DFT results

Task: estimate the r²SCAN+rVV10 result for the cesium yttrium cadmium chloride CsYCdCl<sub>6</sub> in P312.
Answer: average QTAIM atomic volume of Cs 39.4 Å³, average QTAIM atomic volume of Y 13.9 Å³, average QTAIM atomic volume of Cd 15.8 Å³ and average QTAIM atomic volume of Cl 34.4 Å³

Task: estimate the DFT-r2SCAN result for Li<sub>2</sub>In intermetallic in Cmcm.
Answer: bare Drude plasma energy 5.43 eV, lowest bare plasma energy over all polarisations 4.47 eV, lowest plasmon energy 11.07 eV, solar absorptance α<sub>s</sub> (opaque) 43 %, luminous transmittance T<sub>lum</sub> for a 10 nm thin film 32 % and hyperbolic bandwidth 0.00 eV

Task: estimate the DFT-r2SCAN result for Rb2Al2SnSi in P4mm.
Answer: average QTAIM atomic volume of Rb 31.2 Å³, average QTAIM atomic volume of Al 13.2 Å³, average QTAIM atomic volume of Sn 45.8 Å³ and average QTAIM atomic volume of Si 42.7 Å³

Q: What does r²SCAN+rVV10 give for the francium rubidium arsenide FrRbAs<sub>3</sub> in Fmmm?
A: The electron effective mass m<sub>n</sub>* (density of states) is 0.96 mₑ, the effective DOS N<sub>c</sub> (T = 300 K) is 2.4e+19 cm⁻³, the energy separation to the next conduction band is 0.17 eV, the hole effective mass m<sub>h</sub>* is 0.62 mₑ, the hole density-of-states effective mass is 0.64 mₑ and the valence band effective density of states N<sub>v</sub> at 300 K is 1.3e+19 cm⁻³.

Task: estimate the DFT-r2SCAN result for ScHf2NiCu2Al3 in Amm2.
Answer: DOS at E<sub>F</sub> with SOC 0.51 per eV per atom and cohesive energy including spin-orbit coupling 4.89 eV atom⁻¹

Task: estimate the r²SCAN+U result for Y-211 in Pnma.
Answer: formation energy from the elements -3.1 eV atom⁻¹
As measured, it has a formation enthalpy of -2660 kJ/mol (orthorhombic Pnma, 298 K, dissolution calorimetry).

Q: What does DFT-r2SCAN give for Ba<sub>2</sub>Ni<sub>4</sub>Ga<sub>3</sub>Sn intermetallic in P-4m2?
A: The ratio of absorption cross-section to particle volume for a small sphere suspended in water at wavelengths of 400 to 700 nm is 25 μm²/μm³ and the ratio of absorption cross-section to particle volume for a small sphere suspended in water at wavelengths of 700 to 1350 nm is 5.5 μm²/μm³.

Q: What does DFT-r2SCAN give for delta-Ti<sub>3</sub>Hg in Pm-3m?
A: The on-site magnetic moment m_Ti is 1.13 Bohr magnetons.